strontium zirconium trioxide (space group R-3, #148); DFT-HSE06; compression modulus 125 GPa [experiment: SrZrO3 (Pnma): bulk modulus 157 GPa (powder, quoted from McKnight et al. and Knight and Bull)]
lanthanum aluminium oxide (space group P21/m, #11); MACE-MPA-0 (machine-learned potential); compression modulus 114 GPa [experiment: LaAlO3 (R-3c): bulk modulus 190 GPa]
Cr3 Ga1 Mn2 S8 (space group R-3m, #166); DFT-r2SCAN (remark: not the ground state); compression modulus 90 GPa
SrPdBr6 (space group R-3); DFT-PBEsol; compression modulus 27 GPa
C16H4F6P2O2 (space group P-1, #2); r²SCAN+D3(BJ); compression modulus 13 GPa
MgSnC2N4 (space group R-3m); DFT-PBEsol; compression modulus 76 GPa
Mn2 Se4 Sn1 (space group I-42m, #121); DFT-PBEsol; compression modulus 28 GPa
Al2 Ba1 O8 Zr2 (space group P-3, #147); SevenNet-l3i5 (machine-learned potential); compression modulus 63 GPa
Ir2 Ti1 (space group I41/amd, #141); SevenNet-l3i5 (machine-learned potential); compression modulus 258 GPa
Br1 Ca3 Cl2 P1 (space group P4/mmm, #123); DFT-HSE06; compression modulus 41 GPa
Cu1 Ga3 Ni1 Pd1 Y3 (space group P-6, #174), cell parameters taken from Y3PdNiCuAl3; SevenNet-0 (machine-learned potential); compression modulus 81 GPa
Ag3 Pt1 (space group P63/mmc, #194), input structure: Cmcm, No. 63; DFT-PBEsol; compression modulus 130 GPa
B8 Cr1 Mn1 (space group P2/m, #10); DFT-r2SCAN; compression modulus 281 GPa
AgCrRh2 (space group P4/mmm); DFT-PBEsol; compression modulus 215 GPa
Co9AgCu2 (space group P-1), P-1 order with 67% unlike pairs; MACE-MPA-0 (machine-learned potential); compression modulus 171 GPa
Mn4SSe3 (space group Amm2); PET-OMat-S (machine-learned potential) (remark: not the ground state); compression modulus 46 GPa
Co1 S5 Ta1 (space group Cmcm, #63); rVV10; compression modulus 49 GPa
Ba1 Cs2 Pb2 Te4 (space group C2/m, #12); MACE-MPA-0+D3(BJ) (machine-learned potential); compression modulus 14 GPa
Ca1 Ge1 Ni2 Si1 (space group P4/nmm, #129), cell parameters taken from CaPt2GeSi; DFT-HSE06; compression modulus 28 GPa
RuNiCu5Al (space group Pmm2); SevenNet-l3i5 (machine-learned potential); compression modulus 168 GPa
Ba3SnO5 (space group P-43m), on the lattice of Ba3GeO5; DFT-r2SCAN; compression modulus 97 GPa
L12 Ni3Sn; WC; compression modulus 189 GPa
CoNi3GeSi3 (space group R3); SevenNet-l3i5 (machine-learned potential); compression modulus 166 GPa
Pd5 Si2 Y2 (space group P4/mmm, #123); DFT-HSE06; compression modulus 137 GPa